DFT results

Y2Sc3N5 (C2/m), -1.5% biaxial strain in the (001) plane by PBE => lattice constant a 10.80 Å, lattice constant b 3.248 Å, lattice constant c 8.113 Å, density 5.095 g/cm³, mean distance to the nearest neighbour 2.265 Å, shortest distance from Sc to its first shell of neighbours 2.231 Å
HfTiN2 (Pmmn), -1.5% biaxial strain in the (001) plane by PBE => lattice constant a 3.078 Å, lattice constant b 4.348 Å, lattice constant c 6.288 Å, density 10.04 g/cm³, mean distance to the nearest neighbour 2.150 Å, shortest distance from Hf to its first shell of neighbours 2.175 Å
LiLa2FeO6 (lithium lanthanum iron oxide) (R-3), -1.2% equibiaxial strain in (0001) by r2SCAN => lattice constant a 5.385 Å, lattice constant c 13.19 Å, density 6.568 g/cm³, mean distance to the nearest neighbour 1.979 Å, shortest distance from O to its first shell of neighbours 1.839 Å, longest distance from O to its first shell of neighbours 1.996 Å
ordered Cd0.5Zn0.5Te (Cm), -1.5% equibiaxial strain in (001) by r2SCAN => lattice constant a 16.32 Å, lattice constant b 4.391 Å, lattice constant c 7.821 Å, density 5.739 g/cm³, mean distance to the nearest neighbour 2.689 Å, shortest distance from Cd to its first shell of neighbours 2.792 Å
KLaSn2O6 (potassium lanthanum tin oxide) (P4/mmm) by PBEsol => lattice constant a 4.048 Å, lattice constant c 8.176 Å, density 6.340 g/cm³, mean distance to the nearest neighbour 2.185 Å, shortest distance from La to its first shell of neighbours 2.685 Å, longest distance from La to its first shell of neighbours 2.862 Å
Ba3SrNb2O9 (barium strontium niobium oxide) (P-3m1) by PBE => lattice constant a 5.983 Å, lattice constant c 7.802 Å, density 5.694 g/cm³, mean distance to the nearest neighbour 2.178 Å, shortest distance from Ba to its first shell of neighbours 2.798 Å, longest distance from Ba to its first shell of neighbours 2.995 Å
TaNb3O8 (C2/m), at 10 GPa by PBEsol => lattice constant a 9.880 Å, lattice constant b 5.682 Å, lattice constant c 4.777 Å, density 7.278 g/cm³, mean distance to the nearest neighbour 1.982 Å, shortest distance from O to its first shell of neighbours 1.975 Å
Fe-Pd-Ni compound Fe2PdNi (P4/mmm), +3% equibiaxial strain in (001) by PBEsol => lattice constant a 3.723 Å, lattice constant c 3.567 Å, density 9.296 g/cm³, mean distance to the nearest neighbour 2.578 Å, shortest distance from Fe to its first shell of neighbours 2.578 Å, longest distance from Fe to its first shell of neighbours 2.633 Å
ordered Sn0.1Ge0.9 (Imm2), [001] axis strained uniaxially by +0.8% by PBEsol => lattice constant a 4.062 Å, lattice constant b 20.33 Å, lattice constant c 5.808 Å, density 5.350 g/cm³, mean distance to the nearest neighbour 2.474 Å, shortest distance from Ge to its first shell of neighbours 2.458 Å
Ca3Ag3P2As (P-6), -1% uniaxial strain along [1-100] by PBEsol => lattice constant a 6.939 Å, lattice constant c 4.185 Å, density 5.491 g/cm³, mean distance to the nearest neighbour 2.723 Å, shortest distance from Ag to its first shell of neighbours 2.618 Å, longest distance from Ag to its first shell of neighbours 3.318 Å
TaNb2N3 (P-6m2), +1.5% biaxial strain in the (0001) plane by PBEsol => lattice constant a 2.975 Å, lattice constant c 8.542 Å, density 10.37 g/cm³, mean distance to the nearest neighbour 2.228 Å, shortest distance from Ta to its first shell of neighbours 2.227 Å, longest distance from Ta to its first shell of neighbours 2.227 Å
InGa2AlP4 (indium gallium aluminum phosphide) (Pm), [001] axis strained uniaxially by +1% by PBE => lattice constant a 6.506 Å, lattice constant b 3.947 Å, lattice constant c 6.939 Å, density 3.776 g/cm³, mean distance to the nearest neighbour 2.406 Å, shortest distance from Ga to its first shell of neighbours 2.359 Å
Hf2NbVO8 (hafnium niobium vanadium oxide) (Cmm2), [100] axis strained uniaxially by -3% by PBEsol => lattice constant a 6.476 Å, lattice constant b 6.705 Å, lattice constant c 6.286 Å, density 7.650 g/cm³, mean distance to the nearest neighbour 1.980 Å, shortest distance from O to its first shell of neighbours 1.934 Å
HgSnSeTe (Pmm2), [001] axis strained uniaxially by -1% by r2SCAN => lattice constant a 4.443 Å, lattice constant b 5.778 Å, lattice constant c 4.515 Å, density 7.534 g/cm³, mean distance to the nearest neighbour 2.843 Å, shortest distance from Sn to its first shell of neighbours 2.889 Å
Tm3Co3Hg8Ga (P4/mmm) by PBE => lattice constant a 6.771 Å, lattice constant c 6.747 Å
TaTiCSi (R3m) by PBE => lattice constant a 3.078 Å, lattice constant c 19.96 Å, density 8.177 g/cm³, mean distance to the nearest neighbour 2.292 Å, shortest distance from Si to its first shell of neighbours 2.766 Å, longest distance from Si to its first shell of neighbours 3.078 Å
TlCoVO4 (Cm) by PBE+U => lattice constant a 10.93 Å, lattice constant b 6.266 Å, lattice constant c 6.350 Å, β of the conventional cell 125.5 °
Co3NiSi8 (cobalt nickel silicide) (R-3m), +2% equibiaxial strain in (10-10) by PBE => lattice constant a 3.764 Å, lattice constant c 38.01 Å, density 4.828 g/cm³, mean distance to the nearest neighbour 2.319 Å, shortest distance from Co to its first shell of neighbours 2.303 Å, longest distance from Co to its first shell of neighbours 2.368 Å
YSc2In3N6 (yttrium scandium indium nitride) (C2/m), [010] axis strained uniaxially by +1.6% by PBEsol => lattice constant a 10.32 Å, lattice constant b 4.707 Å, lattice constant c 6.523 Å, density 6.718 g/cm³, mean distance to the nearest neighbour 2.254 Å, shortest distance from Y to its first shell of neighbours 2.353 Å
In3P2As (P3m1) by r2SCAN => lattice constant a 4.223 Å, lattice constant c 10.35 Å, density 5.003 g/cm³, mean distance to the nearest neighbour 2.570 Å, shortest distance from In to its first shell of neighbours 2.557 Å, longest distance from In to its first shell of neighbours 2.639 Å
Ca2AgSn (Amm2), -2.4% uniaxial strain along [001] by PBEsol => lattice constant a 4.808 Å, lattice constant b 3.903 Å, lattice constant c 11.50 Å, density 4.719 g/cm³, mean distance to the nearest neighbour 3.052 Å, shortest distance from Sn to its first shell of neighbours 2.917 Å
SnGeSi2O8 (Cmmm), at 20 GPa by PBEsol => lattice constant a 5.998 Å, lattice constant b 6.124 Å, lattice constant c 5.663 Å, density 5.995 g/cm³, mean distance to the nearest neighbour 1.783 Å, shortest distance from O to its first shell of neighbours 1.728 Å
ordered Ge0.75Si0.25O2 (P2), -1.5% equibiaxial strain in (100) by PBEsol => lattice constant a 4.319 Å, lattice constant b 5.194 Å, lattice constant c 4.647 Å, density 5.958 g/cm³, mean distance to the nearest neighbour 1.814 Å, shortest distance from Si to its first shell of neighbours 1.770 Å
CO2 (P6_222), at 3 GPa by r2SCAN => lattice constant a 4.228 Å, lattice constant c 4.613 Å, density 3.071 g/cm³, mean distance to the nearest neighbour 1.380 Å, shortest distance from C to its first shell of neighbours 1.380 Å, longest distance from C to its first shell of neighbours 1.380 Å; vs observed: CO2 (cubic, Pa-3) at ambient pressure: density = 1.56 g/cm³ (194 K)
Si2Bi2O (I4/mmm), at 3 GPa by PBE => lattice constant a 5.265 Å, lattice constant c 10.31 Å, density 5.697 g/cm³, mean distance to the nearest neighbour 2.098 Å, shortest distance from O to its first shell of neighbours 1.631 Å, longest distance from O to its first shell of neighbours 1.631 Å
CsMn2P2 (I4/mmm), spins alternating (001) planes by PBEsol => lattice constant a 3.751 Å, lattice constant c 14.48 Å, density 4.965 g/cm³, mean distance to the nearest neighbour 2.511 Å; vs observed: CsMn2P2 (I4/mmm): a = 4.098, c = 14.215 Å (diffraction)
TiCs4GeCl12 (R-3m) by PBE => lattice constant a 7.496 Å, lattice constant c 36.70 Å, density 3.006 g/cm³, mean distance to the nearest neighbour 2.665 Å, shortest distance from Cl to its first shell of neighbours 2.340 Å, longest distance from Cl to its first shell of neighbours 2.366 Å
HfTiZr2O8 (hafnium titanium zirconium oxide) (I-42m), [001] axis strained uniaxially by -1.5% by r2SCAN => lattice constant a 5.044 Å, lattice constant c 10.25 Å, density 6.835 g/cm³, mean distance to the nearest neighbour 1.983 Å, shortest distance from Ti to its first shell of neighbours 1.857 Å, longest distance from Ti to its first shell of neighbours 1.857 Å
Co-Cu-Al compound Co4Cu3Al7 (P3m1) by PBE => lattice constant a 2.749 Å, lattice constant c 28.25 Å, density 5.526 g/cm³, mean distance to the nearest neighbour 2.472 Å
GeSi2O6 (C2), [001] axis strained uniaxially by +1.6% by PBEsol => lattice constant a 8.611 Å, lattice constant b 4.914 Å, lattice constant c 5.611 Å, density 3.145 g/cm³, mean distance to the nearest neighbour 1.650 Å, shortest distance from Si to its first shell of neighbours 1.633 Å
SbTaP2I2 (P-6m2), at 1.5 GPa by PBE+D3(BJ) => lattice constant a 3.790 Å, lattice constant c 12.31 Å, density 6.706 g/cm³, mean distance to the nearest neighbour 2.766 Å, shortest distance from Ta to its first shell of neighbours 2.477 Å, longest distance from Ta to its first shell of neighbours 2.477 Å
8H-SiC, [0001] axis strained uniaxially by -4.5% by r2SCAN => lattice constant a 3.093 Å, lattice constant c 19.23 Å, density 3.343 g/cm³, mean distance to the nearest neighbour 1.834 Å, shortest distance from C to its first shell of neighbours 1.832 Å, longest distance from C to its first shell of neighbours 1.877 Å; vs observed: unstrained SiC (8H, P63mc): a = 3.079, c = 20.147 Å; unstrained SiC (mixed 4H and 6H, P63mc): density = 3.21 g/cm³ (ceramic, sintered with 1.5 wt% C added, about 0.6 wt% O in powder)